Calculated properties

Compound; Symmetry; System; measured; Functional; Remark; Result
GeTiO4; Cmmm; -; -; LDA+U; -; calculated smallest direct gap 1.290 eV
Zn2CdS2Se; I-4m2; -1% [100] uniaxial strain; -; Stillinger-Weber (force field); -; "energy relative to the unstrained cell 0.672 meV/atom; uniaxial stress, positive in tension -0.966 GPa"
ordered Zr0.25Hf0.75O2; Cmmm; -; -; B3LYP; -; calculated band gap 5.7 eV
MnFePt3Ni3 intermetallic; P-4m2; at the lattice parameters of MnFeCo3Ni3; -; DFT (PBEsol); -; "mean distance to the nearest neighbour 2.428 Å; mean distance from the Pt site to its 12 nearest neighbours 2.481 Å"
Sn4S2TeSe; Pm; -1.2% isotropic strain within the (001) plane; -; optB88-vdW; doubtful: the k-points may have missed a band edge, or a crossing of bands; mean electron effective mass 0.37 m_e
CdCl2-type NiCl2; R-3m; -3% isotropic strain within the (0001) plane; unstrained NiCl2 (R-3m): volume 20.31 Å³/atom (diffraction); PBE+D3(BJ); -; volume 19 Å³/atom
MgCdZnS3; P3m1; -; -; MACE-MPA-0 (machine-learned potential); -; volume 23 Å³/atom
Ca4HfO6 (calcium hafnium oxide); R-3c; -; -; DFT (PBEsol); doubtful: it includes the strain energy of another functional's geometry; formation energy -3.3 eV/atom
KCdSb (potassium cadmium antimonide); P4/nmm; -; -; DFT (PBEsol); -; "shear modulus (Hill average) 13.15 GPa; Young's modulus (Hill average) 33.52 GPa; elastic constant C11 53.37 GPa; elastic constant C12 12.50 GPa; elastic constant C13 14.50 GPa; elastic constant C33 36.43 GPa"
Zn4S2SeTe; P3m1; -; -; DFT (PBEsol); doubtful: the gap is so narrow that the bands may be inverted; mean electron effective mass 0.11 m_e
Al4Ti8CN3; P-3m1; +0.75% isotropic strain within the (10-10) plane; -; DFT (PBE); -; "density of states within about 0.4 eV of the Fermi level 0.458 states/eV per atom; energy relative to the unstrained cell 1.520 meV/atom; mean in-plane stress, positive in tension 2.461 GPa"
ordered AlSb0.25As0.75; Pmm2; -; -; DFT (PBEsol); -; lowest optical phonon at the zone centre (negative if imaginary) 64.95 cm⁻¹
TaHfSe4 (tantalum hafnium selenide); P2/m; -; -; rSCAN; -; density of states within about 0.2 eV of the Fermi level 0.343 states/eV per atom
Ge3Si2C; P3m1; -1% isotropic strain within the (11-20) plane; -; DFT (PBEsol); -; volume 18 Å³/atom
CuH2N; I-4; under 2 GPa pressure; -; PET-OMat-S (machine-learned potential); -; volume 10 Å³/atom
ZrSiO4; Fmmm; -; ZrSiO4 (I41/amd): volume 10.94 Å³/atom (diffraction); SevenNet-0 (machine-learned potential); -; volume 25 Å³/atom
Ga3InTe2Se2; P3m1; -; -; PBE+D3(BJ); -; bulk modulus 28 GPa
Fe2CoNi; P4/mmm; -2.25% biaxial strain in the (001) plane, other dimensions held; -; MEAM (force field); -; "energy relative to the unstrained cell 15.71 meV/atom; mean in-plane stress, positive in tension -10.24 GPa"
w-BN; -; +0.5% [0001] uniaxial strain; -; PBE+D3(BJ); -; "energy relative to the unstrained cell 0.422 meV/atom; uniaxial stress, positive in tension 5.126 GPa"
TaNb2WRu2 intermetallic; P4mm; -0.75% isotropic strain within the (110) plane; -; r2SCAN meta-GGA; -; calculated band gap 0.0 eV
MnFe4Pt2Ni3 intermetallic; Pm; -; -; MACE-MPA-0 (machine-learned potential); -; "shear modulus (Hill average) 82.17 GPa; Young's modulus (Hill average) 214.3 GPa; Poisson's ratio (Hill average) 0.304; longitudinal speed of sound in a polycrystal 5.150 km/s; transverse speed of sound in a polycrystal 2.734 km/s; elastic Debye temperature 389.3 K"
InAlN2; P3m1; -0.8% biaxial strain in the (0001) plane; -; DFT (PBEsol); -; "energy relative to the unstrained cell 1.759 meV/atom; mean in-plane stress, positive in tension -2.609 GPa"
ScNiBi intermetallic; F-43m; at the lattice parameters of ScNiSb; -; MACE-MPA-0 (machine-learned potential); -; "shear modulus (Hill average) 61.97 GPa; Young's modulus (Hill average) 161.6 GPa; elastic constant C11 227.6 GPa; elastic constant C12 92.07 GPa; elastic constant C44 58.37 GPa; Poisson's ratio (Hill average) 0.304"
SrCaSn2O6 (strontium calcium tin oxide); P4/mmm; -; -; DFT (PBE); -; formation energy -2.1 eV/atom
Cs2MnTe2 (cesium manganese telluride); Ibam; -1.5% [010] uniaxial strain; unstrained Cs2MnTe2 (Ibam): volume 43.20 Å³/atom (diffraction); r2SCAN meta-GGA; -; volume 44 Å³/atom
TaMnGe4; C2/m; +1.2% uniaxial strain along [010]; -; DFT (PBEsol); -; "density of states within about 0.2 eV of the Fermi level 0.390 states/eV per atom; spin polarisation near the Fermi level 10.31 %; largest spin moment on one atom 1.416 μB; energy relative to the unstrained cell 0.979 meV/atom; uniaxial stress, positive in tension 1.915 GPa"
cubic perovskite MnRbF3; -; -; -; TPSS; -; calculated band gap 3.2 eV
Mn3Sn; P63/mmc; spins ferromagnetic; Mn3Sn (P63/mmc): ordered moment 3 μB (for Mn, by neutron diffraction); RPBE; -; largest spin moment on one atom 1.650 μB
Li6CoCl8 (lithium cobalt chloride); Fm-3m; -; -; DFT (PBEsol); doubtful: the average over energy may be far from the value at the Fermi level itself, and can even change the other way; "density of states within about 0.4 eV of the Fermi level 0.261 states/eV per atom; spin polarisation near the Fermi level -95.32 %"
zinc-blende AlP; F-43m; -; formation enthalpy -166.6 kJ/mol (sphalerite); PET-OMat-S (machine-learned potential); -; formation energy -0.6 eV/atom
CaNi2Ge2; I4/mmm; -; -; DFT (PBEsol); -; "density 6.241 g/cm³; mean distance to the nearest neighbour 2.494 Å; lattice constant a 4.035 Å; lattice constant c 9.895 Å; mean distance from the Ge site to its 5 nearest neighbours 2.387 Å"
half-Heusler PtHfGe; -; -; -; rSCAN; -; bulk modulus 166 GPa